{"formula": "tetragonal SrCaSn2O6", "sg": "P4/mmm", "xc": "r2SCAN meta-GGA", "E_f [eV per atom]": -2.4}
{"formula": "orthorhombic MnFePtCo5", "sg": "Pmmm", "case": "uniaxial strain ε = -2.4% along [001]", "xc": "DFT (PBEsol)", "remark": "doubtful", "D(E) averaged from about 0.2 eV below to about 0.2 eV above EF [states/eV per atom]": 1.521, "spin polarization near the Fermi level [%]": 0.69}
{"formula": "orthorhombic InAlAsP", "sg": "Pmm2", "xc": "GW (G₀W₀@LDA)", "computed smallest direct gap [eV]": 1.518}
{"formula": "orthorhombic Cd2SSe", "sg": "Pmn2_1", "xc": "r2SCAN meta-GGA", "crystal density [g/cm^3]": 5.138, "⟨dNN⟩ [Å]": 2.574}
{"formula": "cubic AlP", "xc": "PBEsol+D3(BJ)", "remark": "without LO-TO splitting", "ω_max(Γ) [1/cm]": 447, "measured": "zone-centre TO phonon = 439.4 cm⁻¹ (zincblende, single crystal)"}
{"formula": "pyrochlore In2Ge2O7", "xc": "DFT (PBE)", "average volume per atom [A^3/atom]": 11, "measured": "In2Ge2O7 (C2/m): volume = 12.54 Å³/atom (diffraction)"}
{"formula": "monoclinic SbPN2Cl4", "sg": "Cm", "case": "lattice fixed to that of BiPN2Cl4", "xc": "PBE+D3(BJ)", "computed smallest direct gap [eV]": 2.499}
{"formula": "MgCu5O6", "sg": "P3m1", "xc": "MACE-MPA-0 (machine-learned potential)", "B0 [GPa]": 129}
{"formula": "tetragonal ZrAgZnC2", "sg": "I-4m2", "case": "at 1.5 GPa", "xc": "DFT (PBE)", "unit-cell edge length a [Å]": 4.037, "lattice parameter c [Å]": 11.56, "crystal density [g/cm^3]": 5.084, "⟨dNN⟩ [Å]": 2.117, "min. Zn–1NN distance [Å]": 2.176, "longest center-to-vertex distance in the Zn coordination polyhedron [Å]": 2.176}
{"formula": "tetragonal PbTi2SnO6", "sg": "P4mm", "case": "-0.75% (110) biaxial strain", "xc": "HSEsol", "computed Eg [eV]": 1.9}
{"formula": "rhombohedral Zr6CN3", "sg": "R3", "xc": "DFT (PBE)", "D(E) averaged from about 0.2 eV below to about 0.2 eV above EF [states/eV per atom]": 0.622, "G_VRH [GPa]": 107.8, "Hill-averaged Young's modulus [GPa]": 272.2, "C11 [GPa]": 332.6, "C12 [GPa]": 129.8, "C13 [GPa]": 111.5}
{"formula": "MgAl2H8", "case": "2D slab, isotropic in-plane strain of +1%", "xc": "HSE06 hybrid DFT", "computed Eg [eV]": 5.9}
{"formula": "monoclinic InBAl2Sb4", "sg": "Pm", "xc": "r2SCAN meta-GGA", "remark": "doubtful: the gap is so narrow that the bands may be inverted", "average electron effective mass [m_0]": 0.21}
{"formula": "hexagonal B4N3As", "sg": "P-6m2", "xc": "DFT-LDA", "E_f [eV per atom]": 0.1}
{"formula": "rhombohedral CdZn2S3", "sg": "R3", "case": "-1% (0001) biaxial strain", "xc": "DFT (PBE)", "E_strained − E_unstrained [meV per atom]": 1.916, "average of the two in-plane principal stresses (tension taken as positive) [GPa]": -1.213}
{"formula": "sinoite (Si2N2O)", "case": "[100] axis strained by +2%, remaining dimensions unchanged", "xc": "DFT (PBE)", "E_strained − E_unstrained [meV per atom]": 4.553, "stress along the uniaxial loading direction (positive for tension) [GPa]": 6.297}
{"formula": "trigonal Cu2InAlO4", "sg": "P-3m1", "xc": "DFT (PBE)", "C33 [GPa]": 407.2, "C44 [GPa]": 25.46, "polycrystalline Poisson's ratio ν (Hill average)": 0.349, "polycrystalline longitudinal sound velocity [km/s]": 5.944, "vt (polycrystal) [km/s]": 2.865, "Debye temperature from elastic constants [K]": 416.2}
{"formula": "6H-SiC", "case": "starting from P63mc structure 2", "xc": "DFT (PBE)", "total-energy difference E − E_P3m1 [meV per atom]": -0.23}
{"formula": "hexagonal La2TaNbN4", "sg": "P-6m2", "xc": "DFT (PBE)", "crystal density [g/cm^3]": 9.367, "⟨dNN⟩ [Å]": 2.320, "unit-cell edge length a [Å]": 3.248, "lattice parameter c [Å]": 11.79, "mean distance between the lanthanum site and the 6 closest atoms [Å]": 2.533}
{"formula": "trigonal HfZrSSe3", "sg": "P3m1", "case": "-1.5% (0001) biaxial strain", "xc": "r2SCAN meta-GGA", "computed smallest direct gap [eV]": 1.154}
{"formula": "Co", "sg": "Fm-3m", "xc": "DFT (PBE)", "C12 [GPa]": 174.0, "C44 [GPa]": 146.8, "largest local spin magnetic moment μ_spin [Bohr magnetons]": 1.688, "polycrystalline Poisson's ratio ν (Hill average)": 0.293, "polycrystalline longitudinal sound velocity [km/s]": 6.245, "vt (polycrystal) [km/s]": 3.377, "measured": "C12 = 160 GPa (298 K), C44 = 92 GPa (298 K), Poisson's ratio = 0.337 (β (fcc), 298 K); Co (P63/mmc): longitudinal speed of sound = 5.73 km/s (298 K), transverse speed of sound = 3.049 km/s (298 K); Co (cubic close-packed (fcc), nanocrystalline, Fm-3m): ordered moment = 1.8 μB (film, 21.6 nm, for Co, 300 K, SQUID magnetometry)"}
{"formula": "cubic PbTiO3", "sg": "Pm-3m", "case": "at 12 GPa", "xc": "LDA+SOC", "computed smallest direct gap [eV]": 1.515}
{"formula": "monoclinic Sc2GaAlO6", "sg": "Cm", "xc": "SevenNet-0+D3(BJ) (machine-learned potential)", "remark": "without LO-TO splitting", "ω_max(Γ) [1/cm]": 746}
{"formula": "rhombohedral Ta2SSe3", "sg": "R3m", "case": "+1.5% (0001) biaxial strain", "xc": "PBE+D3(BJ)", "average volume per atom [A^3/atom]": 21}
{"formula": "tetragonal Sr2TiSnO6", "sg": "P4/m", "case": "ε_biax = -2.25% in the (110) plane, all other strains zero", "xc": "rev-vdW-DF2", "hole effective mass (harmonic mean over directions) [m_0]": 1.112}
{"formula": "monoclinic GaAl3P2As2", "sg": "Pm", "case": "+1% (001) biaxial strain", "xc": "HSE06 hybrid DFT", "computed Eg [eV]": 2.2}
{"formula": "TlSe-type KInS2", "sg": "I4/mcm", "xc": "DFT (PBEsol)", "average electron effective mass [m_0]": 0.28}
{"formula": "In4PAs2Sb", "sg": "Pm", "case": "-2% uniaxial strain along [010]", "xc": "MACE-MPA-0 (machine-learned potential)", "E_strained − E_unstrained [meV per atom]": 2.109, "stress along the uniaxial loading direction (positive for tension) [GPa]": -1.119}
{"formula": "hexagonal Ta3Al3C5", "sg": "P6_3/mmc", "case": "at 5 GPa", "xc": "DFT (PBEsol)", "average volume per atom [A^3/atom]": 11}
{"formula": "trigonal InGaSe2", "sg": "P3m1", "case": "-0.75% (0001) biaxial strain", "xc": "GLLB-SC", "average electron effective mass [m_0]": 0.14}
{"formula": "cubic Ru", "sg": "Im-3m", "xc": "WC", "D(E) averaged from about 0.2 eV below to about 0.2 eV above EF [states/eV per atom]": 1.969, "Fermi velocity averaged over the Fermi surface [10⁵ m/s]": 3.643}
{"formula": "zinc blende GaAs", "case": "-0.8% (001) biaxial strain", "xc": "PET-OMat-S (machine-learned potential)", "E_strained − E_unstrained [meV per atom]": 1.053, "average of the two in-plane principal stresses (tension taken as positive) [GPa]": -0.862}